Task: estimate the MS0 result for Bi2Cs2HgRb2 (R-3m, #166).
Answer: calculated smallest direct gap 0.791 eV

Task: estimate the HISS+SOC result for the (11-20) surface of Na2SrO2 (P-3m1) (11.2 Å film).
Answer: calculated smallest direct gap 3.663 eV

Q: What does HSE06 give for Pt3Si3Ti2Zr (P3m1, #156)?
A: The calculated smallest direct gap is 2.171 eV.

Task: estimate the HSE06 result for the (11-20) surface plane of AcCsS2 (R-3m, #166) (11.1-Å-thick slab).
Answer: calculated smallest direct gap 3.058 eV

Q: What does PBEsol give for the (100) surface of Ag3PSe4 (Pmn21) (15.7 Å film)?
A: The calculated smallest direct gap is 0.957 eV.

Q: What does HSE06+D3 give for SSb6Te8 (Cm, #8)?
A: The calculated smallest direct gap is 0.632 eV.

Q: What does HSE06 give for Ag3BrI2 (Imm2, #44)?
A: The calculated smallest direct gap is 2.426 eV.

Q: What does LDA give for the (100) surface plane of CdGe2O5 (P-1, #2) (9.7-Å-thick slab)?
A: The calculated smallest direct gap is 1.637 eV.

Task: estimate the HSE06 result for the (001) surface plane of BaCl4Zn (Pbcn, #60) (6.8-Å-thick slab).
Answer: calculated smallest direct gap 6.220 eV

Task: estimate the HSE06 result for AcClO (P4/nmm, #129).
Answer: calculated smallest direct gap 5.904 eV

Q: What does HSE06 give for the (010) surface plane of AlAsInP (Cm, #8) (8.2-Å-thick slab)?
A: The calculated smallest direct gap is 2.282 eV.

Task: estimate the HSE06 result for the (100) surface of AgBiSF2 (Cmcm) (7.6 Å film).
Answer: calculated smallest direct gap 3.955 eV

Task: estimate the HSE06 result for the (100) surface plane of GaNbO6Sr2 (I4/m, #87) (5.5-Å-thick slab).
Answer: calculated smallest direct gap 4.868 eV
Experimentally, bulk GaNbO6Sr2 (I4/m) has a band gap of 3.8 eV (powder, diffuse reflectance).

Task: estimate the MS-B86bl result for a sheet of HfPtS4 (C2/m, #12) (1L nanosheet).
Answer: calculated smallest direct gap 1.665 eV

Q: What does vdW-DF-C09 give for a sheet of Ge2AlTaO6 (R3) (2 layers)?
A: The calculated smallest direct gap is 2.818 eV.

Task: estimate the r2SCAN result for the (010) surface plane of Ag2Ba2CaS4 (C2/m, #12) (4.0-Å-thick slab).
Answer: calculated smallest direct gap 2.250 eV